LDA gives a sheet of Sn3ZnO4 (space group Pmm2) (2 layers) (remark: doubtful) an electron affinity of 3.11 eV. HSE06@PBE predicts that a sheet of In2TeS (remark: doubtful) has an electron affinity of 3.96 eV. rSCAN predicts that the (11-20) face of CuPt-ordered InGaP2 (space group R3m, #160) (4.0 Å film) has an electron affinity of 3.66 eV. PBE gives the (0 1 0) face of α-tin(II) sulfide (6.0 Å film) an electron affinity of 4.26 eV. When SnS (Pnma) is measured, the electron affinity is 3.65 eV (single crystal, 300 K, XPS and IPES). WC predicts that the (10-10) surface of wurtzite MgTe (space group P63mc) (12.0 Å film) has an electron affinity of 3.45 eV. PBE+D3 predicts that the (0001) face of quartz-type germanium oxide (9.5 Å film) has an electron affinity of 4.98 eV. revPBE gives the (1 0 0) face of hafnium dioxide (space group P42/nmc, #137) (5.4 Å film) an electron affinity of 1.76 eV. In the lab, HfO2 (phase not stated) shows an electron affinity of 2.5 eV. rVV10 gives a 2D sheet of MoSeTe (space group Pnma, #62) (3 layers) an electron affinity of 4.11 eV. LDA predicts that the (10-10) face of wurtzite gallium(III) arsenide (space group P63mc, #186) (13.7 Å film) has an electron affinity of 4.23 eV. When GaAs (cubic, F-43m) is measured, the electron affinity is 4.07 eV. PBE predicts that the (001) surface of YNbO4 (space group P2/c) (10.6 Å film) has an electron affinity of 3.69 eV. r2SCAN gives a 2D sheet of GeBiSbSe4 (remark: doubtful) an electron affinity of 4.69 eV. PBE+D3(BJ) predicts that the (1 1 0) face of KNaSe (space group F-43m, #216) (7.7 Å film) has an electron affinity of 1.69 eV. PBEsol predicts that the (001) surface of wolframite InTaO4 (space group P2/c) (5.2 Å film) has an electron affinity of 4.21 eV. PBE gives the (10-10) surface of K2TiF6 (space group P-3m1) (5.0 Å film) an electron affinity of 2.41 eV. LDA predicts that the (1 1 0) face of cubic cadmium(II) sulfide (space group F-43m, #216) (18.8 Å film) has an electron affinity of 5.05 eV. When CdS (P63mc) is measured, the electron affinity is 4.8 eV (single crystal, photoemission). PBEsol predicts that a (0001) slab of silicon dioxide (about 7 Å thick, with Se for the outermost O) has an electron affinity of 4.14 eV. WC gives the (11-20) surface of Zn2SeTe (space group P3m1) (8.2 Å film) an electron affinity of 3.47 eV. r2SCAN gives the (010) surface of monoclinic ZrO2 (space group P21/c) (5.2 Å film) an electron affinity of 1.31 eV. When ZrO2 (phase not stated) is measured, the electron affinity is 2.5 eV. PBE gives the (10-10) face of AlInO3 (space group P63/mmc, #194) (11.3 Å film) an electron affinity of 4.32 eV. HSE06 gives the (0 1 0) face of Pb5S4Te (space group C2/m, #12) (4.3 Å film) an electron affinity of 2.98 eV. HSE06@PBE predicts that the (11-20) face of Ga3P2As (space group P3m1, #156) (3.9 Å film) has an electron affinity of 3.44 eV. r2SCAN gives the (11-20) surface of rhombohedral BiAlO3 (space group R3c) (5.4 Å film) an electron affinity of 2.33 eV. PBEsol gives the (11-20) surface of Cd2Zn3S3Se2 (space group R3m) (6.0 Å film) an electron affinity of 3.88 eV. RPBE gives the (10-10) face of wurtzite boron phosphide (13.9 Å film) an electron affinity of 4.30 eV. PBEsol predicts that a 2D sheet of GeBiSbTe4 has an electron affinity of 4.33 eV. HSE06@PBE predicts that the (0 0 1) face of GeSiO4 (space group C2, #5) (12.7 Å film) has an electron affinity of 4.38 eV. PBE+D4 predicts that the (0 1 0) face of Cs2O6BrCl (space group Cm, #8) (9.6 Å film) has an electron affinity of 2.30 eV. PBE predicts that the (1 1 0) face of rock-salt lead(II) selenide (13.2 Å film) has an electron affinity of 3.73 eV. Experiment gives PbSe (Fm-3m) an electron affinity of 4.2 eV. PBEsol gives the (0 0 1) face of germanium-III (3.6 Å film, hydrogen-capped) an electron affinity of 3.05 eV. HSE06@PBE gives the (0001) face of magnesium metasilicate ilmenite (13.7 Å film) an electron affinity of 0.88 eV. r2SCAN gives the (010) surface of CsO (space group Immm) (12.7 Å film) an electron affinity of 0.73 eV. rev-vdW-DF2 predicts that a 2D sheet of SnGeSe2 (space group Pmc21, #26) (1 layer) (remark: doubtful) has an electron affinity of 3.85 eV.